[r2SCAN+rVV10] hexagonal Tl2AgAuTe2 (P-6m2): Au NQCC (absolute value) = 422 MHz, highest NQR transition frequency for Au = 211 MHz
[r2SCAN + SOC] tetragonal Hf4Fe3Ru (P4/mmm): magnetocrystalline anisotropy K = -1.83 MJ/m³, magnetic anisotropy energy (MAE) = -0.48 meV per magnetic atom
[r2SCAN+rVV10] orthorhombic Rb2AuVSe4 (Fddd): Au NQCC (absolute value) = 155 MHz, highest NQR transition frequency for Au = 77.9 MHz
[r2SCAN + SOC] EuMg(CO3)2 (R-3): magnetocrystalline anisotropy K = 0.074 MJ/m³, magnetic anisotropy energy (MAE) = 0.053 meV per magnetic atom
[r²SCAN] MgAl2SiN4 (I-42m) (remark: signs depend on the cell's orientation): SHG coefficient d14 = -0.32 pm/V
[r²SCAN] cubic double perovskite barium yttrium ruthenate: Weiss temperature θ_W = -268 K; vs experimental value: Curie-Weiss temperature -571 K (double perovskite)
[r2SCAN+rVV10] hexagonal Ba3Sr2Bi3 (P6_3/mcm): atomic volume = 41.4 Å3/atom
[r²SCAN] triclinic RbOsV2O8 (P-1): energy above the ground-state hull = 4 meV/atom, cohesive energy E_c = 5.53 eV/atom, volumetric mass density = 4.20 g/cm³, ΔE_f with SOC = -2.121 eV/atom
[r2SCAN with HSE06 band edges] tetragonal ZnBeSi2N4 (I-4), Al_Zn center, in the growth regime where the defect forms most readily: E_form (E_F at midgap) = -0.47 eV
[r²SCAN] rhombohedral NiPt2Au (R-3m): main component V_zz of the EFG tensor at Pt = 7.94 ×10²¹ V/m², quadrupole asymmetry parameter for platinum = 0.00
[r2SCAN+rVV10 shifted to the HSE06 gap] C6H5NO7PbS (P-1): Abbe's number = 7.1
[r²SCAN] tetragonal Ca2PtCu3Sn4 (P-4m2): main component V_zz of the EFG tensor at Pt = 1.19 ×10²¹ V/m², quadrupole asymmetry parameter for platinum = 0.00
[r²SCAN] orthorhombic Na3Gd(CO3)3 (Ama2), at T = 300 K: percent of heat-carrying phonon scattering due to four-phonon processes = 11, wave-like tunneling share of κ_L in percent = 35
[r²SCAN] antifluorite magnesium germanide: hole polaron effective mass = 0.37 m_e
[r²SCAN] cubic MgNi4Cu (F-43m), neutral V_Mg center, μ_Mg at the Mg-rich limit (remark: ends as another defect, in which one Ni atom has moved into the empty site): E_form = 2.18 eV
[HSE06 + SOC] hexagonal Al5C3N (P6_3/mmc), holes in the valence band: Seebeck coefficient at 300 K and a carrier concentration of 1e+18 cm⁻³ = 629 μV K⁻¹, Seebeck coefficient at 300 K and a carrier concentration of 1e+19 cm⁻³ = 431 μV K⁻¹, Seebeck coefficient at 300 K and a carrier concentration of 1e+20 cm⁻³ = 238 μV K⁻¹, Seebeck coefficient at 300 K and a carrier concentration of 1e+21 cm⁻³ = 85 μV K⁻¹
[r²SCAN] hexagonal Sr2AuGa3 (P-6m2): Au NQCC (absolute value) = 381 MHz, highest NQR transition frequency for Au = 191 MHz
[revTPSS] marcasite-type ruthenium diantimonide (Pnnm): atomic volume = 21.0 Å3/atom; vs experimental value: volume 21.05 Å³/atom (diffraction)
[r2SCAN + SOC] tetragonal MgCo (P4/nmm): orbital moment μ_L of Co for spins parallel to the c axis = 0.070 Bohr magnetons
[r²SCAN] orthorhombic Ni2MnIrO8 (Cmmm): spin-wave stiffness coefficient = 891 meV Å², exchange stiffness = 4.1 pJ/m
[GW (G0W0@HSE06)] monoclinic Ag2HgSnTe2Se2 (C2): calculated band-gap energy = 0.64 eV
[HSE06 + SOC] alpha-germanium telluride: intrinsic a-axis conductivity per unit relaxation time (σ_a/τ) at T = 300 K = 2.9e-05 ×10¹⁸ per Ω m s, intrinsic a-axis conductivity per unit relaxation time (σ_a/τ) at T = 600 K = 0.033 ×10¹⁸ per Ω m s, intrinsic a-axis conductivity per unit relaxation time (σ_a/τ) at T = 900 K = 0.52 ×10¹⁸ per Ω m s, σ_c/τ (undoped, 300 K) = 4.8e-05 ×10¹⁸ per Ω m s, σ_c/τ (undoped, 600 K) = 0.039 ×10¹⁸ per Ω m s, σ_c/τ (undoped, 900 K) = 0.49 ×10¹⁸ per Ω m s
[r²SCAN] Cu3Se2 (R32): elastic constant C44 = 15.6 GPa
[r²SCAN] tetragonal lithium cyanamide (I4/mmm), at T = 600 K: percent of heat-carrying phonon scattering due to four-phonon processes = 24, wave-like tunneling share of κ_L in percent = 5